Simulation summary

Ti2NbTaSi4 (space group #47) by PBE => longest distance from Si to its first shell of neighbours 2.986 Å
HfTa3Si4 (space group #25) by PBEsol => density of states within about 0.2 eV of the Fermi level 0.408 states/eV per atom
TaReS2Se2 (space group #187) by PBE (remark: doubtful: it includes the strain energy of another functional's geometry) => formation energy -0.54 eV/atom
Sc2InN3 (space group #164), +1.2% (0001) biaxial strain by PET-MAD-S 1.6 (machine-learned potential) => lowest optical phonon at the zone centre (negative if imaginary) 130.8 cm⁻¹
RbYOTe (space group #25), -1.5% (001) biaxial strain by PBEsol => lattice constant a 3.822 Å, lattice constant b 5.254 Å, lattice constant c 6.441 Å, density 4.083 g/cm³, mean distance to the nearest neighbour 2.524 Å, shortest distance from Y to its first shell of neighbours 2.131 Å
NaTlI2 (space group #123) by MACE-MPA-0 (machine-learned potential) => formation energy -1.00 eV/atom
AlN (space group Fm-3m), +2.4% shear strain between [001] and [110] by PBEsol => mean electronic relative permittivity 5.158 [measured: unstrained AlN (P63mc): electronic permittivity 4.6]
Cd3Pr (space group R-3m) by LDA (remark: doubtful) => density of states within about 0.4 eV of the Fermi level 2.291 states/eV per atom
SnHgSeTe (space group #25), uniaxial ε_[001] = -3%, ε_⊥ = 0 by SCAN => density of states within about 0.2 eV of the Fermi level 0.212 states/eV per atom, mean Fermi velocity 7.338 10⁵ m/s
CoS (space group P63/mmc) by PET-OMat-S (machine-learned potential) (remark: doubtful: it relaxed to a cell whose proportions differ from the given one's by over 8%) => volume 15.8 Å³/atom
ScAlB2N4 (space group #160), at the lattice parameters of GaAlB2N4 by vdW-DF-C09 => computed band gap 2.69 eV
GaAlSb2 (space group #156) by MACE-MPA-0+D3(BJ) (machine-learned potential) => bulk modulus 58 GPa
Hg2SSe (space group #166) by PBE => bulk modulus 61 GPa
InAlO3 (space group R3c), +1.5% biaxial strain in the (0001) plane by SevenNet-0 (machine-learned potential) (remark: without LO-TO splitting) => highest zone-center phonon 632 cm-1
delta1-MoN, -3% (10-10) biaxial strain by PBE (remark: without LO-TO splitting) => highest zone-center phonon 541 cm-1
bcc Ti by PET-OMat-S (machine-learned potential) => volume 17.2 Å³/atom [measured: volume 17.68 Å³/atom (298 K, diffraction)]
epsilon-MoO3 by rVV10 => formation energy -2.09 eV/atom [measured: MoO3 (Pnma): formation enthalpy -180 kcal/mol]
ZrTiSi2 (space group #31) by PBEsol => formation energy -0.92 eV/atom
Ga2PSb (space group #115) by PBE => elastic constant C44 44.59 GPa
Re3MoO12 (space group #123), at the lattice parameters of W3MoO12 by RPBE => computed band gap 0.00 eV
Mo6NiS8 (space group R-3), at 12 GPa by PET-OMat-S (machine-learned potential) => volume 15.8 Å³/atom
NaBiF6 (space group #148) by PBE0@PBE => computed smallest direct gap 6.057 eV
Ge3SiC2 (space group P3m1) by GFN1-xTB (tight binding) => volume 16.4 Å³/atom
PbMgSeTe (space group #160) by HSE06 => computed smallest direct gap 1.461 eV